crystal & space group & case & measured & theory & result \\
\hline
ZnMgO$_2$ & P4/mmm & -0.5% uniaxial strain along [110] & ZnMgO2 (alloy, P63mc): band gap 4.5 eV (film) & GW (G0W0 from r2SCAN) & calculated electronic band gap 3.92 eV \\
FeGaN$_8$ & P-1 & - & - & SevenNet-l3i5 (machine-learned potential) & ΔH$_f$ 0.63 eV per atom \\
IrBaCl$_6$ & R-3m & - & - & SCAN & density of electronic states g(E) within roughly 0.2 eV on either side of the Fermi level 0.438 states/eV per atom; spin polarization near E$_F$ -90.36 %; highest spin magnetic moment among all atomic sites 0.564 Bohr magnetons \\
Ru$_2$Ca$_3$Sr$_5$N$_8$ & P1 & - & - & HSE06 & cell volume per atom 16.8 Å3/atom \\
NbAs (niobium monoarsenide) & I4$_1$md & - & volume 17.39 Å³/atom (diffraction) & PET-MAD-S 1.6 (machine-learned potential) & cell volume per atom 17.6 Å3/atom \\
low-pressure magnesium boronitride & - & -2% biaxial strain in the (0001) plane & - & PBEsol & strain-induced change in total energy 7.400 meV atom⁻¹; mean in-plane normal stress in the tension-positive convention -4.845 GPa \\
B$_2$NP & Pmc2$_1$ & +3.6% biaxial strain in the (001) plane & - & PBEsol & strain-induced change in total energy 39.62 meV atom⁻¹; mean in-plane normal stress in the tension-positive convention 19.27 GPa \\
RhPtSi & F-43m & - & - & PBEsol+SOC & density of electronic states g(E) within roughly 0.2 eV on either side of the Fermi level 0.336 states/eV per atom \\
Au$_2$ReTi$_3$ & P4/mmm & - & - & PBEsol & bulk modulus K 178 GPa \\
Cu$_2$ScInO$_2$Te$_2$ & P4mm & - & - & BLYP+U & calculated electronic band gap 0.00 eV \\
K2SrTa2O7 & I4/mmm & at 9 GPa & K2SrTa2O7 (Ruddlesden-Popper type, I4/mmm) at ambient pressure: a = 3.977, c = 21.706 Å & r2SCAN & a-axis length 3.915 Å; lattice constant c 21.00 Å; crystal density 6.598 g/cm3; mean distance to the closest neighbouring atom 2.089 Å; distance from potassium to the closest atom in its first coordination shell 2.518 Å; largest K–ligand distance in the first coordination shell 2.935 Å \\
NiCaC & P4$_2$/mmc & - & - & r2SCAN & bulk modulus K 102 GPa \\
AlLuIn$_2$Se$_2$S$_4$ & P1 & - & - & MACE-MPA-0+D3(BJ) (machine-learned potential) & transverse elastic wave velocity in the polycrystal 2.261 km/s; Debye temperature from elastic constants 270.1 K \\
In$_6$Pt$_2$CeLa & Amm2 & - & - & PBEsol & cell volume per atom 23.7 Å3/atom \\
Na$_4$H$_2$O$_2$BrCl & Pm & -3% uniaxial strain along [010] & - & PBEsol & strain-induced change in total energy 2.711 meV atom⁻¹; stress along the uniaxial loading direction (positive for tension) -1.855 GPa \\
CaSrGe$_2$TeS$_3$ & Pm & - & - & LC-ωPBE & calculated electronic band gap 5.70 eV \\